MACE-MPA-0 (machine-learned potential) gives trigonal BAlPSb [P3m1, #156] a heat of formation of -0.08 eV/atom.
PBE+D2 gives cubic Ga$_{4}$AsP$_{3}$ [P$\bar{4}$3m, #215] (remark: doubtful: it includes the strain energy of another functional's geometry) a heat of formation of -0.41 eV/atom.
optB88-vdW predicts that L12 yttrium trialuminide [Pm$\bar{3}$m, #221] has a heat of formation of -0.47 eV/atom. Experiment gives YAl3 (P63/mmc) a formation enthalpy of -185.6 kJ/mol (Calvet calorimetry).
DFT-PBEsol gives Ti4CN3 [C2/m] a heat of formation of -1.73 eV/atom.
DFT-PBEsol predicts that Pb2HfRuO6 [P4/mmm] (remark: doubtful) has a heat of formation of -1.74 eV/atom.
DFT (r2SCAN) predicts that monoclinic LuGaO$_{3}$ [C2/m, #12] (remark: doubtful: it includes the strain energy of another functional's geometry) has a heat of formation of -2.86 eV/atom.
DFT-PBE predicts that rhombohedral GeSb$_{7}$ [R3m, #160] has a heat of formation of 0.05 eV/atom.
AM05 gives rhombohedral Zn$_{2}$SeTe [R3m, #160] a heat of formation of -0.51 eV/atom.
DFT-PBEsol gives rhombohedral Mn$_{2}$OS [R$\bar{3}$m, #166] (remark: doubtful: it includes the strain energy of another functional's geometry) a heat of formation of -0.74 eV/atom.
DFT-PBE gives L10 NiAu (ferromagnetic) a heat of formation of 0.09 eV/atom.
DFT (LDA) predicts that trigonal Zr$_{2}$SSe$_{3}$ [P$\bar{3}$m1, #164] (P$\bar{3}$m1 chemical order, 12% hetero-pairs) (remark: doubtful: it includes the strain energy of another functional's geometry) has a heat of formation of -1.50 eV/atom.
DFT-PBE predicts that tetragonal ScLuY$_{2}$O$_{6}$ [I$\bar{4}$2m, #121] (remark: doubtful: it includes the strain energy of another functional's geometry) has a heat of formation of -2.89 eV/atom.